## beta-lithium orthovanadate
PBE+U results
calculated band gap: 4.24 eV
experiment: optical gap = 3.87 eV (single crystal, UV-visible transmission edge)

## zinc-blende GaP [F-43m], (110) surface, 11.6 Å film
DFT (PBEsol) results
valence band maximum below the vacuum level: 5.31 eV
experiment: ionisation energy = 5.98 eV (single crystal, (110) face, 1x1 surface)

## hexagonal zinc(II) selenide, substitutional copper on the zinc site (Cu_Zn), 8.33% Cu doping, +2% biaxial strain in the (0001) plane
DFT (PBEsol) results
remark: doubtful
total spin moment per cell: 0.433 Bohr magnetons
largest on-site spin moment: 0.120 Bohr magnetons

## SnSSe [Pm], atomically thin sheet, number of layers: 1
DFT-LDA results
valence band maximum below the vacuum level: 6.33 eV

## AgAuSn [I4mm], (100) surface, 5.5 Å thick layer
DFT (PBEsol) results
WF: 4.37 eV

## chromium tantalate [Pmn2₁], (100) surface, 9.1 Å thick layer
HSE06 hybrid DFT results
net magnetization: 0.50 μB per atom

## La₃Al₁₁ [C2/m], neutral aluminum monovacancy (V_Al) (10-fold site), lanthanum-rich, 28 atoms/cell
r2SCAN meta-GGA results
defect formation enthalpy ΔH_f: 0.52 eV

## CdZnSe₂ [P4̄m2], substitutional copper on the cadmium site (Cu_Cd), Cu doping level: 25%
DFT (PBEsol) results
length of lattice vector a: 4.061 Å
unit-cell edge length c: 5.814 Å
mean distance between the dopant and its 4 nearest neighbours: 2.415 Å
relative variation of the volume per atom: -4.287 %